Calculated properties

Within PET-OMAD-S+D3(BJ) (machine-learned potential), chalcopyrite magnesium silicon arsenide (+0.8% biaxial strain in the (100) plane) is found to have a volume of 22.7 Å³ per atom. Within GGA-PBEsol, tetragonal Mg₅STe₄ in I4̄m2 is found to have an elastic Debye temperature of 197.5 K. Within SevenNet-0 (machine-learned potential), hexagonal BaPdO₃ in P6₃mc (remark: without LO-TO splitting) is found to have a top optical phonon of 613 cm⁻¹. tetragonal Al₂TeSe₄ in I4/m (+2% biaxial strain in the (001) plane) was studied in PET-MAD-S 1.6 (machine-learned potential), where its energy relative to the unstrained cell equals 2.495 meV/atom and its mean in-plane stress, positive in tension equals 0.700 GPa. Within HSE06 hybrid DFT, cubic MnPd₂In in Fm3̄m (+0.75% biaxial strain in the (001) plane) is found to have a volume of 16.6 Å³ per atom. Within HSE06 hybrid DFT, cubic TiMoNbIr in F4̄3m is found to have a density of states within about 0.2 eV of the Fermi level of 0.367 states/eV per atom and a mean Fermi velocity of 2.894 10⁵ m/s. Mo in Im-3m (-1.6% biaxial strain in the (110) plane) was studied in WC, where its density of states within about 0.2 eV of the Fermi level equals 0.634 states/eV per atom, its mean Fermi velocity equals 7.935 10⁵ m/s, its Drude plasma energy (mean over directions) equals 8.815 eV and its resistivity times mean free path, ρλ (mean over directions) equals 5.875 10⁻¹⁶ Ω m². Measurements on Mo (Im-3m) find a product of resistivity and mean free path of 6.2 10⁻¹⁶ Ω m² (film, 295 K, by Fuchs' model, Fuchs-Sondheimer fit of resistivity against thickness). Measurements on unstrained Mo (Im-3m) find a plasma energy of 7.2 eV (295 K, Drude fit). tetragonal MgCd₂Hg₂Se₅ in I4̄m2 was studied in r2SCAN meta-GGA, where its volume equals 28.6 Å³ per atom. Within PET-OMat-S (machine-learned potential), La2AuCu in Pm is found to have a bulk modulus of 53 GPa. tetragonal Ca₂AgInTe₄ in I4̄2m was studied in r2SCAN meta-GGA, where its energy of formation equals -0.97 eV per atom. Within r2SCAN meta-GGA, rhombohedral Lu₂TeS in R3m is found to have a volume of 23.0 Å³ per atom. orthorhombic BaSrSi in Pnma was studied in r2SCAN meta-GGA, where its elastic Debye temperature equals 208.4 K.